[r2SCAN] tetragonal ordered Sc₀.₇₅In₀.₂₅N (space group I4/mmm), nitrogen-site carbon (next to 2 In and 4 Sc), dopant: C, 6.25%: unit cell dimension a = 4.547 Å, unit-cell parameter c = 9.192 Å, ⟨d⟩ from the doped site to its 6 NNs = 2.296 Å, per-atom volume change ΔV/V0 = 0.730 %
[r2SCAN] Cu3Au-type VIr₃, vanadium-site palladium, site fraction 1/8: unit cell dimension a = 3.815 Å, ⟨d⟩ from the doped site to its 12 NNs = 2.736 Å, per-atom volume change ΔV/V0 = 0.469 %
[rVV10] trigonal SbS (space group P3̄m1): unit cell dimension a = 4.054 Å, unit-cell parameter c = 22.26 Å
[HSE06] triclinic Ag₂V₄O₁₁ (silver vanadium oxide) (space group P1̄): unit cell dimension a = 15.61 Å, b lattice parameter = 3.517 Å, unit-cell parameter c = 9.589 Å
[HSE06] orthorhombic Cd₂SnO₄, tin-site lead, site fraction 1/4: unit cell dimension a = 5.588 Å, b lattice parameter = 9.976 Å, unit-cell parameter c = 3.222 Å, ⟨d⟩ from the doped site to its 6 NNs = 2.167 Å, per-atom volume change ΔV/V0 = 1.313 %
[r2SCAN] tetragonal Y₄Ir₃Au intermetallic (space group P4/mmm), yttrium-site tantalum (13-fold site), dopant: Ta, 12.5%: unit cell dimension a = 3.389 Å, unit-cell parameter c = 14.12 Å, ⟨d⟩ from the doped site to its 13 NNs = 3.074 Å, per-atom volume change ΔV/V0 = -2.180 %
[PBEsol] triclinic Pb₇S₄Se₃ (space group P1): unit cell dimension a = 4.248 Å, b lattice parameter = 4.248 Å, unit-cell parameter c = 21.07 Å
[r2SCAN] trigonal Ga₄Al₂₀SiAs₁₁Sb₁₂ (space group P3m1): unit cell dimension a = 8.363 Å, unit-cell parameter c = 20.67 Å
[r2SCAN] cubic ordered AlSb₀.₇₅P₀.₂₅ (space group P4̄3m), antimony-site silicon, site fraction 1/24: unit cell dimension a = 5.983 Å, ⟨d⟩ from the doped site to its 4 NNs = 2.450 Å, per-atom volume change ΔV/V0 = -0.751 %
[r2SCAN] C15b MgLaNi₄, magnesium-site lithium, site fraction 1/4: unit cell dimension a = 7.052 Å, ⟨d⟩ from the doped site to its 16 NNs = 2.963 Å, per-atom volume change ΔV/V0 = -0.968 %
[HSE06] tetragonal Cs₂PoCl₂Br₄ (space group I4/mmm): unit cell dimension a = 7.907 Å, unit-cell parameter c = 11.17 Å
[r2SCAN] monoclinic CsTaP₂O₈ (space group C2/m): unit cell dimension a = 8.741 Å, b lattice parameter = 5.245 Å, unit-cell parameter c = 8.884 Å
[r2SCAN] tetragonal Ta₃Mo₅ intermetallic (space group P4/mmm): unit cell dimension a = 6.404 Å, unit-cell parameter c = 3.197 Å
[r2SCAN] tetragonal Y₂IrPt₃Al₄ intermetallic (space group P4̄m2): unit cell dimension a = 4.181 Å, unit-cell parameter c = 10.35 Å
[r2SCAN] beta-RhBi₂: unit cell dimension a = 6.902 Å, b lattice parameter = 7.110 Å, unit-cell parameter c = 7.129 Å; vs experiment: a = 6.743, b = 7.03, c = 7.067 Å (295 K, X-ray diffraction, on the paper's own axes)
[HSE06] monoclinic ZrVO₄ (zirconium vanadium oxide) (space group C2/m), oxygen-site fluorine (site 2 of 4), dopant: F, 4.17%: unit cell dimension a = 12.73 Å, b lattice parameter = 3.861 Å, unit-cell parameter c = 6.698 Å, mean dopant–nearest-neighbour distance = 2.005 Å, per-atom volume change ΔV/V0 = 0.562 %
[HSE06] MgZn5S5Se (space group Pm): unit cell dimension a = 6.755 Å, b lattice parameter = 3.896 Å, unit-cell parameter c = 9.539 Å
[r2SCAN] YScTl2Te4 (space group P2/m): unit cell dimension a = 7.555 Å, b lattice parameter = 4.361 Å, unit-cell parameter c = 8.508 Å
[HSE06] rhombohedral LaAlB₂O₆ (space group R3̄), oxygen-site sulfur, dopant: S, 16.7%: unit cell dimension a = 4.917 Å, unit-cell parameter c = 16.82 Å, mean dopant–nearest-neighbour distance = 1.831 Å, per-atom volume change ΔV/V0 = 12.23 %
[r2SCAN] tetragonal LaScAl₂ intermetallic (space group P4/mmm): unit cell dimension a = 3.586 Å, unit-cell parameter c = 7.245 Å, ρ_calc = 4.239 g/cm3, average distance from each atom to its closest neighbor = 3.033 Å, minimum atomic pair distance r_min = 2.938 Å
[r2SCAN] NaCaVO4 (space group Cmcm), Ti substituting for V, 1 in 4: unit cell dimension a = 5.877 Å, b lattice parameter = 9.329 Å, unit-cell parameter c = 7.146 Å, ⟨d⟩ from the doped site to its 4 NNs = 1.811 Å, per-atom volume change ΔV/V0 = 1.111 %
[r2SCAN] Sr2Ni4Ga3Sn (space group C222), Zn substituting for Ni (site 2 of 3), 1 in 12: unit cell dimension a = 6.108 Å, b lattice parameter = 6.141 Å, unit-cell parameter c = 9.895 Å, ⟨d⟩ from the doped site to its 4 NNs = 2.525 Å, per-atom volume change ΔV/V0 = 1.195 %
[r2SCAN] monoclinic AgSn₂As₃ (silver tin arsenide) (space group Cc): unit cell dimension a = 7.377 Å, b lattice parameter = 12.91 Å, unit-cell parameter c = 7.398 Å
[r2SCAN] tetragonal TiPd₅Si (titanium palladium silicide) (space group P4/mmm): unit cell dimension a = 3.927 Å, unit-cell parameter c = 6.779 Å